First-principles data

compound  space group  system  experimental value  method  remark  result
BaZnOSe(10-10) slab  P63mc, no. 186  -  -  RPBE  -  DFT-RPBE adsorption energy E_ads of H 0.56 eV
Er3InS6(021) slab  Cmc21, no. 36  -  -  r2SCAN  -  surface energy σ 0.67 J m-2
Ti2Si(332) slab  I4/mcm, no. 140  -  -  PBEsol  -  WF 4.18 eV
Ni7PtSi8  P-1  (100) surface, no spin  -  r2SCAN+rVV10  -  surface energy σ 2.11 J m-2
MgCu4In(311) slab  F-43m, no. 216  -  -  r2SCAN  -  surface energy σ 1.38 J m-2
Zn12Ti23SnO60  Cm, no. 8  -  -  r2SCAN  -  magnetization M 0.00 μ_B/atom
Zn16Si16CSb31(310) slab  C2, no. 5  -  -  r2SCAN  -  surface energy σ 0.68 J m-2
Ho2Nb3Si4  Pnma  (010) surface  -  r2SCAN  on (010), next to Ho, Nb and Si  kinetic barrier to dissociative adsorption of N2 gas with the r2SCAN meta-GGA 0.09 eV; energy barrier for N2 dissociation from the molecularly adsorbed state (r²SCAN) 1.13 eV; energy of the N2 dissociation transition state with the r2SCAN functional 0.094 eV; r2SCAN dissociative adsorption energy of N2 (adjacent fragments) -1.67 eV
ZnTaO3  P-1  -  -  HSE06  -  calculated direct band gap 1.58 eV; calculated E_gap with SO coupling 1.22 eV; crystallographic density Dx 8.69 g/cm³; signed distance to the hull of all other phases (positive above) 211 meV/atom
ordered Cd0.8Zn0.2Te  I-4m2, no. 119  -  Cd0.8Zn0.2Te (alloy, F-43m): band gap 1.57 eV (300 K, optical transmission cut-on)  HSE06  -  calculated energy gap 1.65 eV
Dy2Cu3Ga(20-1) slab  Cm, no. 8  -  -  RPBE  -  DFT-RPBE adsorption energy E_ads of H -0.57 eV; DFT-RPBE adsorption energy E_ads of O -2.15 eV; DFT-RPBE ΔΔE_ads(H − O) 1.58 eV
CdZn15Ta8N24  P1  -  -  r2SCANh  -  calculated energy gap 3.44 eV
Be15Ge17P32  P-4, no. 81  non-spin-polarized  -  HSE06  -  V/N 17.5 A^3/atom
CuHg2AlTe4  Pmn21  -  -  HSE06+D3  -  magnetization M 0.00 μ_B/atom
Ba2NiScAsO3  P4/nmm  -  -  r2SCAN  -  G-modulus 44 GPa; modulus of elasticity 114 GPa
BiSc4Te3  I4/mmm, no. 139  -  -  PBEsol  -  Wulff-shape surface energy Σγ_hkl A_hkl/ΣA_hkl 0.45 J m-2; percentage area of the main crystallographic form in the equilibrium habit 64 %; flatness of the equilibrium crystal shape 1.15; equilibrium crystal shape (ECS) elongation 1; sphericity of the equilibrium crystal shape 0.80; 5 nm particle formation energy -0.959 eV atom⁻¹